{"compound": "Al2BaS2Se2", "space_group": "Cccm, No. 66", "method": "PBEsol", "mean atomic volume [A^3/atom]": 26}
{"compound": "O2Rb2Zn", "space_group": "Ibam, No. 72", "method": "AM05", "mean atomic volume [A^3/atom]": 19, "lab value": "O2Rb2Zn (P21/c): volume 21.15 Å³/atom (diffraction)"}
{"compound": "BeMg3Se4", "space_group": "R3m, No. 160", "method": "PBEsol", "mean atomic volume [A^3/atom]": 24}
{"compound": "Y2RhSi", "space_group": "Amm2", "method": "MACE-MPA-0 (machine-learned potential)", "mean atomic volume [A^3/atom]": 22}
{"compound": "AlAsIn4Sb4", "space_group": "R3m, No. 160", "method": "HSE06", "mean atomic volume [A^3/atom]": 33}
{"compound": "As4Ni3PdZn4", "space_group": "P-43m, No. 215", "method": "HSEsol", "mean atomic volume [A^3/atom]": 15}
{"compound": "MoNbPd", "space_group": "P4/nmm, No. 129", "system": "-2% biaxial strain parallel to (001)", "method": "HSE06", "mean atomic volume [A^3/atom]": 16}
{"compound": "PbMg4Te3Se2", "space_group": "C2/m", "method": "PET-MAD-S 1.6 (machine-learned potential)", "mean atomic volume [A^3/atom]": 26}
{"compound": "mercury difluoride", "space_group": "Pnma, No. 62", "method": "MS1", "mean atomic volume [A^3/atom]": 14, "lab value": "HgF2 (Fm-3m): volume 14.17 Å³/atom (diffraction)"}
{"compound": "NaCaCdInBr6", "space_group": "R3", "method": "LDA", "mean atomic volume [A^3/atom]": 29}
{"compound": "K2O6TeTi", "space_group": "Fm-3m, No. 225", "method": "SevenNet-0 (machine-learned potential)", "mean atomic volume [A^3/atom]": 12}
{"compound": "Cl4CsInRb2", "space_group": "P2/m, No. 10", "method": "vdW-DF-cx", "mean atomic volume [A^3/atom]": 36}
{"compound": "RhRuSnZn", "space_group": "F-43m, No. 216", "method": "HSE06", "mean atomic volume [A^3/atom]": 15}
{"compound": "Mg2Ge4Te3Se3", "space_group": "Cm", "method": "PBEsol", "mean atomic volume [A^3/atom]": 24}
{"compound": "MoTiCN", "space_group": "R3m", "system": "at 7.5 GPa", "method": "PET-OMat-S (machine-learned potential)", "mean atomic volume [A^3/atom]": 10}
{"compound": "As2Ca2SSr2", "space_group": "I4/mmm, No. 139", "method": "LDA", "mean atomic volume [A^3/atom]": 28}
{"compound": "Cu3AsTe4", "space_group": "I-42m", "system": "+2% uniaxial strain along [100]", "method": "PBEsol", "mean atomic volume [A^3/atom]": 26}
{"compound": "FeNb2V3", "space_group": "R-3m, No. 166", "system": "+3% biaxial strain parallel to (0001)", "method": "SevenNet-l3i5 (machine-learned potential)", "mean atomic volume [A^3/atom]": 15}
{"compound": "KTaF6", "space_group": "P42/mcm", "method": "mBEEF", "mean atomic volume [A^3/atom]": 17}
{"compound": "Ca4ClIN2", "space_group": "P-6m2, No. 187", "system": "-3% axial strain in the [11-20] direction", "method": "LDA", "mean atomic volume [A^3/atom]": 19}
{"compound": "RhTeS2", "space_group": "C2/m", "system": "+1.6% biaxial strain in the (001) plane", "method": "HISS", "mean atomic volume [A^3/atom]": 21}
{"compound": "GeLaPTe2Y3", "space_group": "Pm, No. 6", "method": "r2SCAN", "mean atomic volume [A^3/atom]": 28}
{"compound": "CdHg2S2Te2Zn", "space_group": "Amm2, No. 38", "method": "HISS", "mean atomic volume [A^3/atom]": 28}
{"compound": "AgCu3Ni2", "space_group": "P6/mmm, No. 191", "method": "r2SCAN", "mean atomic volume [A^3/atom]": 13}